First-principles data

[HSE06] Na₆Nb₃SbO₂₈P₆ [P1, #1]: theoretical Eg^dir = 3.29 eV, theoretical Eg (with SOC) = 3.27 eV
[HSE06] LiZnNb3O9 [P3c1]: theoretical Eg = 4.62 eV
[r²SCAN] NaSbTeO₆ [P312, #149]: theoretical Eg^dir = 3.63 eV
[r2SCAN, from the optical spectrum] Tl₇BaNa [P6̄m2, #187], wavelength: 633, thickness: 10: free-carrier plasma energy = 3.09 eV
[r²SCAN] VTiB₂P [R3m, #160]: volume = 10.6 A^3/atom
[r2SCAN+rVV10] Fr₃BP₂ [P2₁/c, #14]: crystal density = 5.17 g/cm3, energy above the lowest-energy combination of other phases = 17 meV/atom
[r2SCAN+rVV10] MgS [F-43m]: crystal density = 2.08 g/cm3, energy above the lowest-energy combination of other phases = 58 meV/atom, cohesive energy Ec = 4.09 eV atom⁻¹ [observed: MgS (Fm-3m): density = 2.68 g/cm³ (pycnometry), cohesive energy = 739 kJ/mol (heats of formation)]
[r²SCAN] CsLaS2 [R-3m], window: 120 400: wavenumber of the most intense Raman band in the 120–400 cm⁻¹ region = 185 cm^-1, Raman scattering efficiency of the strongest peak in the 120–400 cm⁻¹ range = 280.7 10⁻⁹ per cm and steradian, differential Raman cross-section per unit volume summed over all non-LO lines between 120 and 400 cm⁻¹ = 317.3 10⁻⁹ per cm and steradian, area of the dominant Raman band in the 120–400 cm⁻¹ window normalised to the whole-spectrum area = 88 %, frequency of the highest optical mode at q = 0 neglecting LO–TO splitting = 243 cm^-1
[a calculation of effective masses (r2SCAN on HSE06's structure, without spin-orbit coupling)] CuScS2 [P3m1]: avg. mh* = 1.02 m_0, DOS effective mass of electrons mde = 2.32 m_0, smallest principal value of the conduction-band effective mass tensor = 0.84 m_0, largest principal value of the conduction-band effective mass tensor = 1.05 m_0, splitting between the lowest and next conduction bands at the conduction band minimum = 1.64 eV, density of states effective mass of holes mdh = 1.79 m_0
[r²SCAN] Cu₂YbGe₂ [I4/mmm, #139]: theoretical Eg = 0.00 eV [observed: band gap = 0 eV (metallic, no gap)]
[DD-r2SCANH with spin-orbit coupling] BaGeN₂ [Cmce, #64]: theoretical Eg = 3.98 eV
[r2SCAN+rVV10] TlRb₂SbSe₃ [P2₁3, #198]: orientation-averaged dn/dp = 65.22 10⁻³ per GPa, stress-optical constant C_max = 28.97 per TPa, largest longitudinal-mode acousto-optic figure of merit = 128.1 10⁻¹⁵ s³/kg, maximum Brillouin figure of merit n⁷p²/(ρv) = 890.3 10⁻⁹ m² s/kg
[HSE06] K2ZnSb4 [I-42d]: theoretical Eg^dir = 1.19 eV
[PBEsol] Zr3TiN4 [Pm-3m]: theoretical Eg = 0.00 eV
[HSE06] In₂ZnSeS₂ [P3m1, #156]: theoretical Eg = 0.80 eV
[r²SCAN] SnHf₂B₂ [P6₃/mmc, #194]: volume = 14.6 A^3/atom
[HSE06] anatase-type tin dioxide: theoretical Eg^dir = 3.86 eV [observed: SnO2 (P42/mnm): band gap = 3.5 eV (n-type electrode)]
[r²SCAN] CaPdF4 [I4/mcm]: compression modulus = 86 GPa
[r2SCAN+rVV10] Al₄ZrC₄ [P3̄m1, #164]: max. eigenvalue of the ωp tensor = 0.90 eV, ħω_p,max − ħω_p,min = 0.48 eV
[vdW-DF-cx] Ge₂TeBr₂ [R3̄m, #166]: magnetic moment = 0.00 μB/atom
[phonons alone in r2SCAN, at 300 K] CuBe2 [Fd-3m]: mean free path of conduction electrons at room temperature with the r2SCAN meta-GGA = 30.6 nm
[r²SCAN] Th3Pd2 [R-3]: magnetic moment = 0.00 μB/atom
[PBEsol] NiY₂Te₆ [Amm2, #38], wavelength: 633, thickness: 10: lowest plasma energy Ep over electric-field directions = 0.70 eV, R(633 nm) = 53 %, plasmonic figure of merit −ε′/ε″ at 633 nm = 0.00, lightness L* = 78, colour coordinate a* = -1, b* value = 6
[rev-vdW-DF2] cinnabar-type HgO [P3121]: crystal density = 10.58 g/cm3, energy above the lowest-energy combination of other phases = -361 meV/atom [observed: density = 11.14 g/cm³ (trigonal)]